Q: What does r²SCAN give for the rubidium thorium fluoride RbThF₅ (Pbcm)?
A: The calculated VBM–CBM gap is 7.12 eV.

Task: estimate the r²SCAN result for the hafnium titanium nitride HfTi₃N (Pmn2₁).
Answer: calculated VBM–CBM gap 0.00 eV

Q: What does evGW0 give for chalcopyrite cadmium germanium phosphide?
A: The calculated VBM–CBM gap is 1.73 eV.
In experiments on CdGeP2 (I-42d), the band gap is 1.8 eV (0 K).

Q: What does HSE06 give for Sr(N3)2 (Fddd)?
A: The calculated VBM–CBM gap is 4.96 eV.

Q: What does r²SCAN give for the zirconium silicide Zr₃Si₂ (P4/mbm)?
A: The calculated VBM–CBM gap is 0.00 eV.

Task: estimate the HSE06 result for the calcium niobium oxide Ca₄Nb₂O₉ (P-3c1).
Answer: calculated VBM–CBM gap 5.65 eV

Task: estimate the HSE06 result for the lanthanum praseodymium aluminum oxide LaPr₃Al₄O₁₂ (R32) (remark: 4f levels left out).
Answer: calculated VBM–CBM gap 5.41 eV

Q: What does DD-r2SCANH with spin-orbit coupling give for chalcopyrite SnMgAs₂ (I-42d)?
A: The calculated VBM–CBM gap is 1.40 eV.

Task: estimate the r²SCAN result for intermetallic Ru₂CuAl₃ (Cmmm).
Answer: calculated VBM–CBM gap 0.00 eV

Task: estimate the HSE06 result for orthorhombic perovskite strontium hafnate (Pnma).
Answer: calculated VBM–CBM gap 5.86 eV
Experiment gives SrHfO3 (Pnma) a band gap of 6.1 eV (film, spectroscopic ellipsometry).

Q: What does HSE06 give for promethium(III) sulfide (R-3c) (remark: 4f levels left out)?
A: The calculated VBM–CBM gap is 3.35 eV.

Q: What does HSE06 give for Sn₂Cd₂As₃P (C2)?
A: The calculated VBM–CBM gap is 0.45 eV.

Task: estimate the HSE06 result for zavaritskite (bismuth oxyfluoride).
Answer: calculated VBM–CBM gap 4.55 eV
In experiments on it, the band gap is 3.6 eV (approximate value).

Task: estimate the r²SCAN result for LiLa2Ni4Ge3 (P-4m2).
Answer: calculated VBM–CBM gap 0.00 eV

Q: What does r²SCAN give for ordered Hf₀.₇₅Ti₀.₂₅O₂ (P-1)?
A: The calculated VBM–CBM gap is 3.32 eV.

Q: What does r²SCAN give for B20 RuGe (P213)?
A: The calculated VBM–CBM gap is 0.18 eV.
When RuGe (P213) is measured, the band gap is 0.15 eV (B20 cubic, ceramic, electrical resistivity).

Task: estimate the DD-RSH-CAM with spin-orbit coupling result for Mg₃SeS₂ (P-3m1).
Answer: calculated VBM–CBM gap 3.34 eV

Q: What does G0W0 with spin-orbit coupling give for GaSbSe₃ (Pnma)?
A: The calculated VBM–CBM gap is 1.52 eV.

Q: What does HSE06 give for Sr12Al14O33 (I-4)?
A: The calculated VBM–CBM gap is 2.92 eV.

Task: estimate the r2SCAN+U result for nickel ultraphosphate (P2₁/c).
Answer: calculated VBM–CBM gap 5.06 eV

Task: estimate the r2SCAN+U result for CrLi₄Cl₆F (R3).
Answer: calculated VBM–CBM gap 2.87 eV

Task: estimate the HSE06 result for inverse spinel MgGa2O4 (Imma).
Answer: calculated VBM–CBM gap 4.53 eV

Task: estimate the HSE06 result for calcite-type aluminum orthoborate (R-3c).
Answer: calculated VBM–CBM gap 7.97 eV

Task: estimate the r2SCAN+U+rVV10 result for MgTiF6 (R-3).
Answer: calculated VBM–CBM gap 5.55 eV